PET-OMat-S (machine-learned potential) gives Cu2SiTe2S (space group Cm) a highest Γ-point phonon frequency of the simulation cell of 337.2 cm-1 and a Cu2SiS3–Cu2SiTe3 mixing energy (Imm2 endmembers as reference) of 61.97 meV atom⁻¹.
HSE06+D3(BJ) gives tetradymite-type Bi2Se2Te (under 6 GPa pressure) a calculated E_gap of 0.89 eV. When Bi2Se2Te (alloy, R-3m) at ambient pressure is measured, the band gap is 0.25 eV (ARPES at 10-80 K).
DFT (r2SCAN) predicts that MgInCu (space group P4/nmm) (remark: doubtful) has a near-Fermi-level density of states (DOS, window half-width ≈ 0.2 eV) of 0.313 states/eV per atom.
Stillinger-Weber (force field) predicts that ordered Cd0.5Hg0.5S (space group P-4m2) (under 2 GPa pressure) has a frequency of the lowest Γ-point optical mode (negative values denote imaginary frequencies) of 60.51 cm-1.
DFT-PBEsol gives ZnSnP2 (space group P-4m2) (ε_biax = -0.8% in the (001) plane) an E(ε) − E(0) of 1.075 meV atom⁻¹ and a mean in-plane stress (negative in compression) of -0.911 GPa.
DFT-PBEsol predicts that Ni2P (space group Fm-3m) has a near-Fermi-level density of states (DOS, window half-width ≈ 0.2 eV) of 0.800 states/eV per atom, a mean Fermi velocity ⟨vF⟩ of 4.576 10⁵ m/s, a modulus of rigidity (Hill average) of 64.47 GPa, a Hill Young's modulus EH of 175.1 GPa, a stiffness matrix element C11 of 260.2 GPa and a stiffness matrix element C12 of 177.7 GPa.
DFT-PBEsol gives KIrS2 (space group P-3m1) a Debye temperature ΘD from the average sound velocity of 317.6 K.
HISS gives AgBGeO4 (space group I-4) a calculated minimum vertical band gap of 5.412 eV.
DFT (r2SCAN) predicts that RbMgAs3O6 (space group R3) has a theoretical density of 3.507 g cm⁻³, an average nearest-neighbor distance of 1.858 Å, an a of 9.480 Å, a lattice parameter c of 7.856 Å and an average of the 2 shortest interatomic distances from the As site of 1.746 Å.
DFT-PBEsol predicts that Sn6S2Se3Te (space group C2/m) has an average of the 6 shortest interatomic distances from the Sn site of 2.970 Å.
DFT (r2SCAN) gives Pb3Sn2SeTe4 (space group I4mm) (uniaxial strain ∥ [100]: +2.4%) (remark: without LO-TO splitting) an ω_max(Γ) of 141 cm-1.
PBEsol+D3(BJ) predicts that Mg3NBi (space group Pm-3m) (at 20 GPa) has a calculated E_gap of 0.90 eV.
DFT (r2SCAN) gives LiRu2Si (space group Fm-3m) a near-Fermi-level density of states (DOS, window half-width ≈ 0.2 eV) of 0.940 states/eV per atom and a mean Fermi velocity ⟨vF⟩ of 5.389 10⁵ m/s.
DFT (LDA) gives HgZnS2 (space group Pna21) a direction-averaged hole mass mh (harmonic mean) of 0.186 m_e.
DFT (LDA) predicts that COS (space group R3m) (under 3 GPa pressure) has a frequency of the lowest Γ-point optical mode (negative values denote imaginary frequencies) of 162.7 cm-1.
r2SCAN+SOC predicts that InGaAsSb (space group P4mm) (+0.75% biaxial strain in the (001) plane) has an average volume per atom of 26.2 Å³/atom.
HSE06+D3(BJ) gives Hf2SnS2Se4 (space group P3m1) ((0001)-plane biaxial strain: +3%, cell clamped out of plane) a calculated minimum vertical band gap of 2.161 eV, an E(ε) − E(0) of 20.45 meV atom⁻¹ and a mean in-plane stress (negative in compression) of 4.512 GPa.
HISS+SOC predicts that Bi3SbO2Se4 (space group Cm) has a calculated E_gap of 0.91 eV.
GLLB-SC predicts that Ba2AlNbO6 (space group Fm-3m) has a calculated E_gap of 5.39 eV.
hybrid DFT (HSE06) gives thortveitite-type Sc2Ge2O7 ((100)-plane biaxial strain: +1.5%, cell clamped out of plane) a calculated minimum vertical band gap of 6.189 eV, an E(ε) − E(0) of 5.820 meV atom⁻¹ and a mean in-plane stress (negative in compression) of 4.873 GPa.
DFT-PBEsol gives ordered Zr0.5Ti0.5Ge0.5Si1.5 (space group C2) a longitudinal sound speed in the polycrystalline material of 7.182 km s⁻¹, a shear sound speed (polycrystalline) of 4.362 km s⁻¹ and a Debye temperature ΘD from the average sound velocity of 576.0 K.
DFT (r2SCAN) gives BaAuZn2 (space group R3m) an average volume per atom of 25.3 Å³/atom.
r2SCAN+D3(BJ) predicts that In3GaSe4 (space group R3m) (-1.5% biaxial strain in the (0001) plane) (remark: without LO-TO splitting) has an ω_max(Γ) of 269 cm-1.
DFT (r2SCAN) predicts that YNiGe (space group P6_3/mmc) (fixed YNiSi cell) has a net magnetic moment μ of 0.00 μB per atom.
DFT (r2SCAN) gives CdZn2SSe2 (space group Cm) (under uniaxial strain of +3% in the [100] direction, other dimensions fixed) an E(ε) − E(0) of 7.121 meV atom⁻¹ and a uniaxial stress σ (positive in tension) of 3.185 GPa.
hybrid DFT (HSE06) predicts that ordered Rb0.5Li0.5CuBr2 (space group I222) has a ΔHf of -1.19 eV per atom.
GFN1-xTB (tight binding) gives Ag2CdI4 (space group I-42m) (-2.4% biaxial strain in the (100) plane) (remark: without LO-TO splitting) an ω_max(Γ) of 158 cm-1.
MACE-MPA-0 (machine-learned potential) predicts that Nb5Cu (space group P4/mmm) has a stiffness matrix element C44 of 27.89 GPa, a Poisson's ratio (Voigt–Reuss–Hill average) of 0.395, a longitudinal sound speed in the polycrystalline material of 5.135 km s⁻¹, a shear sound speed (polycrystalline) of 2.136 km s⁻¹ and a Debye temperature ΘD from the average sound velocity of 278.2 K.
hybrid DFT (HSE06) gives MnZnSi (space group P4/nmm) (remark: not the ground state; doubtful: the cell isn't fully relaxed) a near-Fermi-level density of states (DOS, window half-width ≈ 0.2 eV) of 0.305 states/eV per atom, a spin polarisation of the electronic states near the Fermi level of -27.46 % and a maximum spin magnetic moment on a single atom of 3.969 Bohr magnetons.
AM05 gives MgO (space group P3m1) (+2.4% [1-100]/[11-20] shear strain) an E(ε) − E(0) of 0.919 meV atom⁻¹ and a stress in shear of 0.975 GPa.
DFT (LDA) predicts that CaSc3N (space group Pm-3m) has a ΔHf of -0.64 eV per atom.
hybrid DFT (HSE06) gives Li6NCl3 (space group P-3m1) an a of 3.615 Å, a lattice parameter c of 12.46 Å, a theoretical density of 1.907 g cm⁻³ and an average nearest-neighbor distance of 2.257 Å.